Computed values

With DFT-PBE, we obtain for tetragonal NaLaSn2O6 (P4/mmm) (at 9 GPa) a mass per unit volume of 6.405 g/cm³.

With DFT-PBEsol, we obtain for B1 erbium monoarsenide a mass per unit volume of 8.602 g/cm³, an avg. NN distance rNN of 2.859 Å, an a-axis length of 5.719 Å and an avg. NN distance at the Er site (6 neighbors) of 2.859 Å. Experimentally, it has a = 5.74 Å (NaCl type).

With rev-vdW-DF2, we obtain for Cu3GeO4 (C2/m) a mass per unit volume of 5.492 g/cm³, an avg. NN distance rNN of 1.952 Å, an a-axis length of 5.400 Å, a lattice parameter b of 5.370 Å, a lattice parameter c of 13.73 Å and an interaxial angle β in the conventional cell of 96.17 deg.

Calculations on CaCdO2 (P4/mmm) with DFT-PBE yield a mass per unit volume of 5.147 g/cm³, an avg. NN distance rNN of 2.284 Å, an a-axis length of 4.300 Å, a lattice parameter c of 3.219 Å and an avg. NN distance at the Cd site (4 neighbors) of 2.150 Å.

Calculations on orthorhombic VNbO4 (Cmmm) (opposite spins on successive (110) layers) with DFT-PBEsol yield a mass per unit volume of 5.346 g/cm³ and an avg. NN distance rNN of 1.971 Å.

With PBE+D3(BJ), we obtain for Bi2Te3 (R-3m) a mass per unit volume of 7.908 g/cm³, an avg. NN distance rNN of 3.104 Å, an a-axis length of 4.387 Å, a lattice parameter c of 30.26 Å and an average Te-site bond length (first coordination sphere) of 3.156 Å. Experiment gives Bi2Te3 (R-3m) a density of 7.7 g/cm³ (tetradymite) and a = 4.383, c = 30.487 Å (293 K, maximum-melting composition, slightly Bi-rich).

With DFT (r2SCAN), we obtain for LuAu2In (Fm-3m) (+1.5% biaxial strain in the (001) plane) a mass per unit volume of 13.93 g/cm³, an avg. NN distance rNN of 2.982 Å, a shortest bond length from Au to its first coordination sphere of 2.982 Å, a distance from Au to its farthest first-shell neighbor of 2.982 Å and a perpendicular strain ε⊥ along the (001) normal of -2.373 %.

Calculations on TiNbN2 (P-6m2) with DFT-PBEsol yield a mass per unit volume of 6.938 g/cm³, an avg. NN distance rNN of 2.164 Å, an a-axis length of 2.907 Å, a lattice parameter c of 5.521 Å and an avg. NN distance at the Nb site (6 neighbors) of 2.190 Å.

Calculations on Cs2AuAsI6 (P4/mmm) (P4/mmm order with 67% unlike pairs) with DFT-PBEsol yield a mass per unit volume of 5.710 g/cm³ and an avg. NN distance rNN of 3.097 Å.

With DFT-PBEsol, we obtain for rhombohedral YGaN2 (R-3m) a mass per unit volume of 6.561 g/cm³, an avg. NN distance rNN of 2.249 Å, an a-axis length of 3.277 Å, a lattice parameter c of 15.24 Å and an avg. NN distance at the Ga site (6 neighbors) of 2.217 Å.

Calculations on tetragonal Ta2Co (I4/mcm) with DFT-PBE yield a mass per unit volume of 14.97 g/cm³, an avg. NN distance rNN of 2.572 Å, an a-axis length of 6.126 Å, a lattice parameter c of 4.976 Å and an avg. NN distance at the Co site (10 neighbors) of 2.589 Å. When Ta2Co (I4/mcm) is measured, a = 6.116, c = 4.969 Å (diffraction).

With DFT-PBEsol, we obtain for rhombohedral HfWVC2 (R3m) a mass per unit volume of 12.30 g/cm³, an avg. NN distance rNN of 2.120 Å, an a-axis length of 3.079 Å, a lattice parameter c of 21.57 Å and an avg. NN distance at the W site (3 neighbors) of 2.080 Å.

Calculations on Y3Si2Cl (P-3m1) with DFT-PBEsol yield a mass per unit volume of 4.224 g/cm³, an avg. NN distance rNN of 2.816 Å, an a-axis length of 4.060 Å, a lattice parameter c of 9.866 Å and an avg. NN distance at the Cl site (6 neighbors) of 2.946 Å.

Calculations on orthorhombic CaIn2Al2 (Imm2) with DFT-PBE yield a mass per unit volume of 4.310 g/cm³, an avg. NN distance rNN of 2.851 Å, an a-axis length of 4.390 Å, a lattice parameter b of 4.848 Å, a lattice parameter c of 11.72 Å and an avg. NN distance at the Ca site (16 neighbors) of 3.631 Å.

Calculations on hexagonal ScGaO3 (P63/mmc) with DFT (r2SCAN) yield a mass per unit volume of 4.873 g/cm³, an avg. NN distance rNN of 1.972 Å, an a-axis length of 3.297 Å, a lattice parameter c of 11.77 Å and a minimum distance from Ga to any other atom of 1.904 Å.

Calculations on orthorhombic AuSbH4 (Cmmm) (at 4.5 GPa) with PBE+D3(BJ) yield a mass per unit volume of 8.299 g/cm³, an avg. NN distance rNN of 1.868 Å and an avg. NN distance at the Sb site (10 neighbors) of 2.604 Å.